DFT results

hexagonal diamond Si (space group #194), +1% uniaxial deformation along [11̄00], cell otherwise fixed | SCC-DFTB (tight binding) (remark: without LO-TO splitting) | highest-frequency Γ mode without LO–TO splitting 506 cm⁻¹ [expt.: unstrained Si (4-layer polytype, P63/mmc): highest zone-centre phonon = 516 cm⁻¹ (powder, Raman at room temperature)]
HfTe₂ (space group #194) | r²SCAN+rVV10 | average volume per atom 31.2 Å3/atom
KLaZr₂O₆ (space group #25) | MACE-MPA-0+D3(BJ) (machine-learned potential) | Voigt–Reuss–Hill shear modulus 68.89 GPa | aggregate Young's modulus Y (VRH) 177.9 GPa | polycrystalline Poisson's ratio ν (Hill average) 0.292 | longitudinal wave velocity of the polycrystalline aggregate 6.685 km s⁻¹ | S-wave velocity of the polycrystalline material 3.626 km s⁻¹ | Debye characteristic temperature from elastic data 494.4 K
wurtzite LiF, under biaxial strain of -2% in the (0001) plane | GW (G₀W₀@PBE) | calculated VBM–CBM gap 12.23 eV [expt.: unstrained LiF (Fm-3m): band gap = 13.6 eV (direct)]
LiNb₂AgO₆ (space group #155), under uniaxial strain of +2% in the [0001] direction | DFT (PBE) | average volume per atom 11.9 Å3/atom
NbReS₄ (space group #187) | r²SCAN+D3(BJ) | DOS within ~0.2 eV of EF 0.671 states/eV per atom
LiNi (space group #221) | SevenNet-0 (machine-learned potential) | average volume per atom 10.7 Å3/atom
CuScW₂O₈ (space group #3) | DFT (PBE) | ΔEf -2.20 eV per atom
Si₂GeO₆ (space group #5), under biaxial strain of -1.6% in the (010) plane | rigid-ion Morse (force field) | lowest q = 0 optical phonon frequency ν_opt (minus sign if imaginary) 148.7 cm⁻¹
PtPdSi₂ (space group #31) | DFT (PBEsol) | DOS within ~0.2 eV of EF 0.231 states/eV per atom
Al₄In₇GaN₁₂ (space group #156) | PET-OMat-S (machine-learned potential) (remark: without LO-TO splitting) | highest-frequency Γ mode without LO–TO splitting 715 cm⁻¹
PtPdNi4 (space group R-3m) | PET-OMat-S (machine-learned potential) (remark: without LO-TO splitting) | highest-frequency Γ mode without LO–TO splitting 242 cm⁻¹
Ga₂AlPAs₂ (space group #8), under biaxial strain of +2% in the (001) plane | DFT (PBE) | electron effective mass 0.08 mₑ
GaAl₃N₄ (space group #6) | DFT (PBE) | calculated direct gap Eg,dir 3.387 eV [expt.: Al0.75Ga0.25N (alloy, wurtzite, P63mc): band gap = 5.25 eV (film, 300 K, deep-UV photoluminescence)]
NbO₂ (space group #136), using the VO₂ cell parameters | DFT (PBE) | DOS within ~0.2 eV of EF 0.496 states/eV per atom
TiVO₄ (space group #26), under biaxial strain of -1% in the (001) plane | DFT (PBE) | DOS within ~0.4 eV of EF 0.221 states/eV per atom | spin polarization near the Fermi level 78.07 % | highest spin magnetic moment among all atomic sites 0.998 Bohr magnetons | strain energy Es 1.925 meV per atom | mean biaxial stress (tension positive) -1.666 GPa